Computed values

| Formula | Space group | System | Functional | Result | experimental value |
|---|---|---|---|---|---|
| CaMn2O8 | P-3m1 | - | LDA+U | cell volume per atom 13.0 Å³ per atom | - |
| NbSbP2O10 | P4mm | - | DFT-PBEsol | cell volume per atom 11.7 Å³ per atom | - |
| Ga2 In1 Ti1 | P4/mmm | - | DFT-r2SCAN | ρ 7.213 g/cm³; mean nearest-neighbour distance 2.885 Å; a-axis length 4.183 Å; c 3.976 Å; In-site bond length averaged over the 12 nearest neighbours 2.910 Å | - |
| CaY2Pt3 | P4/mmm | - | optB88-vdW | cell volume per atom 21.4 Å³ per atom | - |
| C1 Ge1 Si6 | R3m | under uniaxial strain of +2.4% in the [1$\bar{1}$00] direction | r2SCAN+SOC | density of electronic states g(E) within roughly 0.2 eV on either side of the Fermi level 0.036 states/eV per atom | - |
| Nb5 Ni1 | P4/mmm | - | DFT (LDA) | cell volume per atom 16.0 Å³ per atom | Nb5 Ni1 (Fd-3m): volume 16.44 Å³/atom (diffraction) |
| Li7O2Cl3 | I4/mmm | - | DFT-r2SCAN | formation energy -2.01 eV/atom | - |
| Ca1 Co1 Ge2 Ru1 | I$\bar{4}$m2 | - | MACE-MPA-0 (machine-learned potential) | G$_{H}$ 47.47 GPa; Young's modulus (Voigt–Reuss–Hill average) 121.8 GPa; second-order elastic constant C$_{11}$ 149.3 GPa; second-order elastic constant C$_{12}$ 59.42 GPa; second-order elastic constant C$_{13}$ 71.59 GPa; second-order elastic constant C$_{33}$ 137.0 GPa | - |
| 1T-HfSe2 | P-3m1 | -0.8% uniaxial strain along [1-100] | rVV10 | cell volume per atom 25.7 Å³ per atom | - |
| Mg1 S2 Sr1 | P4/mmm | at the lattice parameters of CaMgS$_{2}$ | WC | calculated energy band gap 1.92 eV | - |
| ordered CdS$_{0.6}$Te$_{0.4}$ | I$\bar{4}$m2 | -2.25% [001] uniaxial strain, lateral dimensions fixed | DFT-HSE06 | min. optical phonon freq. at Γ (imag. as negative) 28.96 1/cm | - |
| scheelite-type SrMoO4 | I41/a | - | DFT-PBEsol | min. optical phonon freq. at Γ (imag. as negative) 90.50 1/cm; average lattice thermal conductivity at 300 K 3.002 W m-1 K-1; lattice thermal conductivity perpendicular to the c axis at 300 K 3.127 W m-1 K-1; lattice thermal conductivity in the c direction at 300 K 2.753 W m-1 K-1; average lattice thermal conductivity of the isotopically pure crystal at 300 K 3.037 W m-1 K-1 | thermal conductivity 4.2 W/(m K) (in the basal plane, 300 K), thermal conductivity 0.041 W/(cm K) (scheelite, single crystal, along c) |